Simulation summary

We ran PBEsol on SnSb2Te4 (I-4m2) and found that its volume per atom is 33 Å^3/atom. Experiment gives SnSb2Te4 (R-3m) a volume of 31.94 Å³/atom (diffraction).
When Pb (Im-3m) is calculated with LDA, the volume per atom is 29 Å^3/atom. When Pb (Fm-3m) is measured, the volume is 30.32 Å³/atom (diffraction).